compound; space group; method; remark; V/N [Å³ per atom]; measured
Zn6S2Se3Te; Pm; MACE-MPA-0 (machine-learned potential); -; 23.4; -
tin monoarsenide (SnAs); I4/mmm; LDA; -; 22.7; -
titanium cadmium aluminum carbide Ti4CdAlC2; P-6m2; PET-OMat-S (machine-learned potential); -; 14.6; -
Sn3Si5; P-43m; GFN1-xTB (tight binding); -; 25.6; -
palladium tantalum niobium sulfide PdTaNbS6; Cm; PBE+D3(BJ); -; 18.6; -
Ni-Ag-Al compound NiAg2Al5; Pmm2; EAM (force field); doubtful: it relaxed to a cell whose proportions differ from the given one's by over 8%; 16.1; -
ordered Sn0.25Si0.5Ge0.25O2; C2; SevenNet-l3i5 (machine-learned potential); -; 16.3; -
ordered In0.5Ga0.5Sb; Pmn2_1; PET-OMat-S (machine-learned potential); -; 33.2; -
strontium silver oxide Sr2AgO4; I4/mmm; PBE; -; 15.0; -
skippenite (Bi2Se2Te); R-3m; MACE-MPA-0+D3(BJ) (machine-learned potential); -; 30.2; volume = 29.43 Å³/atom (diffraction)
ordered Cs0.5KRb0.5NO8Br; C222; MACE-MPA-0 (machine-learned potential); -; 18.7; -
ICl3F12; Cm; rev-vdW-DF2; -; 15.4; -
PtAu; P4/mmm; r²SCAN; -; 16.3; -
AlN; Fm-3m; PBE; -; 8.5; AlN (P63mc): volume = 10.43 Å³/atom (diffraction)
α′-CoFe; -; MEAM (force field); -; 11.7; volume = 11.66 Å³/atom (diffraction)
iron platinum nickel boride Fe2PtNiB2; Fmm2; PET-OMat-S (machine-learned potential); -; 9.9; -
Nb3Co8Al; C2/m; PBEsol; -; 12.0; -
B2NP; R3m; SevenNet-l3i5 (machine-learned potential); doubtful: it relaxed to a cell whose proportions differ from the given one's by over 8%; 8.1; -
Se; C2; r²SCAN+D3(BJ); -; 27.1; Se (P21/c): volume = 28.47 Å³/atom (173 K, diffraction)
sodium platinum hydride Na2PtH6; Fm-3m; PET-OMAD-S+D3(BJ) (machine-learned potential); -; 9.8; -
potassium molybdenum telluride KMo3Te3; P6_3/m; PBEsol; -; 26.0; -
ordered Cd0.3Hg0.5Zn0.2Te; P1; PET-OMAD-S (machine-learned potential); -; 33.1; -
ScTe2Sb3Se; R3m; PBE; -; 29.4; -
ZrTiSe3S; Amm2; GFN1-xTB (tight binding); doubtful: it relaxed to a cell whose proportions differ from the given one's by over 8%; 22.5; -